Computed values

Calculations on tetragonal MnPt<sub>8</sub> (I4/mmm) (+6.75% shear strain between [100] and [001]) with r2SCAN+rVV10 yield an electronic DOS in a window of about ±0.2 eV centered on the Fermi energy of 0.961 states/eV per atom, a spin polarization ratio near the Fermi energy of 16.12 %, a highest spin magnetic moment among all atomic sites of 4.071 μB, an energy relative to the unstrained structure of 24.86 meV/atom and a τ of 7.803 GPa.
Calculations on tetragonal SrAgGa<sub>3</sub> (I4mm) with r2SCAN-L yield an electronic DOS in a window of about ±0.2 eV centered on the Fermi energy of 0.342 states/eV per atom.
With GGA-PBEsol, we obtain for hexagonal Sc<sub>3</sub>PtGa<sub>2</sub>Al<sub>3</sub> (P-62m) an electronic DOS in a window of about ±0.2 eV centered on the Fermi energy of 0.264 states/eV per atom, a polycrystalline shear modulus in the Voigt-Reuss-Hill approximation of 78.96 GPa, a modulus of elasticity (Hill average) of 191.1 GPa, an elastic constant C<sub>11</sub> of 197.9 GPa, an elastic constant C<sub>12</sub> of 52.19 GPa and an elastic constant C<sub>13</sub> of 72.20 GPa.
With HISS, we obtain for CrB-type yttrium monosilicide an electronic DOS in a window of about ±0.2 eV centered on the Fermi energy of 0.391 states/eV per atom and an average electron speed at the Fermi level of 5.690 10⁵ m/s.
With r2SCAN+D3(BJ), we obtain for monoclinic V<sub>2</sub>MoTe<sub>6</sub> (C2/m) (-1.5% uniaxial strain along [010]) (remark: doubtful) an electronic DOS in a window of about ±0.2 eV centered on the Fermi energy of 0.359 states/eV per atom.
With GGA-PBEsol, we obtain for triclinic K<sub>3</sub>ZnF<sub>6</sub> (P-1) (-1.5% biaxial strain in the (001) plane) (remark: doubtful: a missing or small moment may come from starting with too little spin, or none) an electronic DOS in a window of about ±0.2 eV centered on the Fermi energy of 1.007 states/eV per atom.
Calculations on tetragonal Ir<sub>5</sub>Ni (P4/mmm) (+2% biaxial strain in the (110) plane) with HSE yield an electronic DOS in a window of about ±0.2 eV centered on the Fermi energy of 0.695 states/eV per atom, an energy relative to the unstrained structure of 20.72 meV/atom and a mean in-plane normal stress in the tension-positive convention of 11.75 GPa.
With r²SCAN, we obtain for Pd2AgSn (Fm-3m) an electronic DOS in a window of about ±0.2 eV centered on the Fermi energy of 0.366 states/eV per atom and an average electron speed at the Fermi level of 9.889 10⁵ m/s.
Calculations on tetragonal PbGeTe<sub>4</sub> (I422) with LDA yield an electronic DOS in a window of about ±0.2 eV centered on the Fermi energy of 0.237 states/eV per atom.
Calculations on TiTaCo2Si2 (Amm2) (-1.2% biaxial strain in the (010) plane) with rev-vdW-DF2 yield an electronic DOS in a window of about ±0.2 eV centered on the Fermi energy of 0.791 states/eV per atom, an energy relative to the unstrained structure of 1.326 meV/atom and a mean in-plane normal stress in the tension-positive convention of -1.429 GPa.
Calculations on HgNi (Pm-3m) (-2.25% biaxial strain in the (001) plane) with HSE yield an electronic DOS in a window of about ±0.2 eV centered on the Fermi energy of 0.421 states/eV per atom, an average electron speed at the Fermi level of 8.005 10⁵ m/s, an energy relative to the unstrained structure of -0.278 meV/atom and a mean in-plane normal stress in the tension-positive convention of -0.343 GPa.
Calculations on orthorhombic iron monoboride (FeB) (Cmcm) (+2.4% biaxial strain in the (001) plane) with r2SCAN+rVV10 yield an electronic DOS in a window of about ±0.2 eV centered on the Fermi energy of 0.480 states/eV per atom, an average electron speed at the Fermi level of 3.671 10⁵ m/s, a spin polarization ratio near the Fermi energy of -48.59 %, a highest spin magnetic moment among all atomic sites of 2.119 μB, an energy relative to the unstrained structure of 14.58 meV/atom and a mean in-plane normal stress in the tension-positive convention of 11.53 GPa. Experiment gives unstrained FeB (Pnma) an ordered moment of 1.1 μB (for Fe, 4 K, magnetisation).
With HSE, we obtain for HfIr2Ga (I4/mmm) (-2.4% biaxial strain in the (001) plane) an electronic DOS in a window of about ±0.2 eV centered on the Fermi energy of 0.206 states/eV per atom, an average electron speed at the Fermi level of 10.25 10⁵ m/s, an energy relative to the unstrained structure of 20.67 meV/atom and a mean in-plane normal stress in the tension-positive convention of -8.966 GPa.
With LDA, we obtain for Al3ZnIn2 (P4/mmm) (remark: doubtful) an electronic DOS in a window of about ±0.2 eV centered on the Fermi energy of 0.394 states/eV per atom.
Calculations on WMoSi2 (P4mm) with LDA yield an electronic DOS in a window of about ±0.2 eV centered on the Fermi energy of 0.330 states/eV per atom and an average electron speed at the Fermi level of 4.231 10⁵ m/s.
With GGA-PBEsol, we obtain for Pt3Rh (P63/mmc) an electronic DOS in a window of about ±0.2 eV centered on the Fermi energy of 1.943 states/eV per atom.
Calculations on orthorhombic Au<sub>2</sub>AgZn (Cmmm) with r²SCAN yield an electronic DOS in a window of about ±0.2 eV centered on the Fermi energy of 0.273 states/eV per atom, an average electron speed at the Fermi level of 10.14 10⁵ m/s, an orientationally averaged unscreened plasma frequency of 7.907 eV and a bulk resistivity × MFP, directional mean of 9.835 10⁻¹⁶ Ω m².
Calculations on tetragonal HfAu<sub>2</sub> (I4/mmm) (on the lattice of TiAu2) with WC yield an electronic DOS in a window of about ±0.2 eV centered on the Fermi energy of 0.435 states/eV per atom and an average electron speed at the Fermi level of 3.063 10⁵ m/s.
With HISS, we obtain for MoPt2 (Immm) an electronic DOS in a window of about ±0.2 eV centered on the Fermi energy of 0.458 states/eV per atom and an average electron speed at the Fermi level of 6.894 10⁵ m/s.
Calculations on cubic vanadium trialuminide (VAl<sub>3</sub>) (Pm-3m) (at 12 GPa) with HSE yield an electronic DOS in a window of about ±0.2 eV centered on the Fermi energy of 0.412 states/eV per atom and an average electron speed at the Fermi level of 5.518 10⁵ m/s.
Calculations on trigonal NaMgAgF<sub>6</sub> (P312) (on the lattice of NaMgCuF6) with HSE (remark: doubtful: a missing or small moment may come from starting with too little spin, or none) yield an electronic DOS in a window of about ±0.2 eV centered on the Fermi energy of 1.006 states/eV per atom.
Calculations on TiMo2 (Cmmm) (on the lattice of TiNb2) with GGA-PBEsol yield an electronic DOS in a window of about ±0.2 eV centered on the Fermi energy of 1.254 states/eV per atom.
With r2SCAN+SOC, we obtain for tetragonal Ca<sub>2</sub>AgAl<sub>7</sub> (P-4m2) (on the lattice of La2AgAl7) an electronic DOS in a window of about ±0.2 eV centered on the Fermi energy of 0.250 states/eV per atom.
Calculations on cubic MgZrAuZn (F-43m) with MS-PBEl yield an electronic DOS in a window of about ±0.2 eV centered on the Fermi energy of 0.396 states/eV per atom and an average electron speed at the Fermi level of 5.876 10⁵ m/s.